DFT results

Crystal & Symmetry & Case & Method & Remark & Result & observed \\
\hline
InSb3S2Te4 & Pm & +2% biaxial strain in the (001) plane & TASK & - & calculated direct gap Eg,dir 0.999 eV & - \\
Rb4MoS4 & P-43m & +1.2% shear strain between [110] and [001] & rSCAN & - & magnetic moment 0.22 μ_B/atom & - \\
CoPd5 & R32 & - & DFT-PBEsol & - & cell volume per atom 14.1 Å³ per atom & - \\
ordered Zn0.5Hg0.5S0.25Se0.75 & P3m1 & +1.6% biaxial strain in the (0001) plane & B3PW91 & - & calculated energy gap 1.11 eV & - \\
HfNbSe2Te2 & P3m1 & - & BEEF-vdW & - & formation energy -0.79 eV/atom & - \\
inverse Heusler Fe2CoSi & F-43m & - & DFT (LDA) & - & magnetic moment 1.17 μ_B/atom & saturation moment per atom = 1.248 μB (inverse Heusler Xa (Hg2CuTi type)) \\
InAsS2 & R-3m & - & MACE-MPA-0 (machine-learned potential) & without LO-TO splitting & maximum zone-center phonon frequency (no LO-TO splitting) 327 cm-1 & - \\
CH6BF4N3 & R3m & at 2 GPa & DFT (LDA) & - & harmonic mean of the directional hole effective masses 3.023 m₀ & - \\
Nb3B4 & Immm & - & HSE12s & - & calculated energy gap 0.00 eV & band gap = 0 eV (metallic, no gap) \\
PoBiBr & P3m1 & +3% uniaxial strain along [11-20] & PBE0 & - & optical absorption threshold at 10 per micron 2.459 eV; optical reflectivity at a wavelength of 589 nm 34.34 %; RI at 589 nm 3.826; imaginary refractive index (589 nm) 0.135; RI at 193 nm 0.537; imaginary refractive index (193 nm) 1.949 & - \\
C4N5Se3 & P-1 & - & r2SCAN+D3(BJ) & - & formation energy 0.46 eV/atom & - \\
ordered SrTe0.25Se0.75 & P4/mmm & - & CAM-B3LYP & - & calculated energy gap 5.57 eV & - \\
ordered Ag2Al0.5Ga0.5 & Pmc2_1 & - & DFT (r2SCAN) & - & cell volume per atom 16.7 Å³ per atom & - \\
TiSnPtSe6 & P3m1 & +2% uniaxial strain along [1-100], other dimensions held & r2SCAN+D3(BJ) & - & density of states N(E) averaged over approximately EF ± 0.2 eV 0.146 states/eV per atom; elastic strain energy 3.595 meV/atom; σ (uniaxial, tension positive) 2.551 GPa & - \\
Sr2Mg5Si3 & P4mm & - & PET-MAD-S 1.6 (machine-learned potential) & - & cell volume per atom 24.0 Å³ per atom & - \\
Sc3Ga2Al2N7 & R3m & +1.2% uniaxial strain along [11-20] & PET-OMat-S+D3(BJ) (machine-learned potential) & - & elastic strain energy 1.574 meV/atom; σ (uniaxial, tension positive) 4.247 GPa & - \\
Cd2SnO3 & P-3m1 & - & DFT-PBEsol & - & density of states N(E) averaged over approximately EF ± 0.2 eV 0.137 states/eV per atom & - \\
CsKBi3 & Fmmm & - & hybrid DFT (HSE06) & - & calculated energy gap 0.00 eV & - \\
AgAuSnO2 & C2/c & on the lattice of AgAuPbO2 & DFT-PBEsol & - & GH 16.11 GPa; Young's modulus E in the Hill approximation 43.25 GPa; Poisson's ratio (Voigt–Reuss–Hill average) 0.343; speed of sound (longitudinal, polycrystalline) 2.764 km s⁻¹; isotropic aggregate VS 1.352 km s⁻¹ & - \\
La3FeIn & Pm-3m & - & hybrid DFT (HSE06) & doubtful: it includes the strain energy of another functional's geometry & formation energy 0.06 eV/atom & - \\
Bi3O4Cl & P4/mmm & - & DFT-PBEsol & - & GH 32.18 GPa; Young's modulus E in the Hill approximation 84.02 GPa; c11 152.6 GPa; c12 85.98 GPa; c13 33.33 GPa & - \\
Ruddlesden-Popper Ba2SnO4 & I4/mmm & +1% uniaxial strain along [110] & DFT-PBEsol & - & electron effective mass m* 0.39 m₀ & - \\
TlCaSbCl6 & P312 & - & B3PW91 & - & calculated energy gap 4.39 eV & - \\
CoNi2 & Cmcm & - & DFT (r2SCAN) & - & magnetic moment 1.12 μ_B/atom & - \\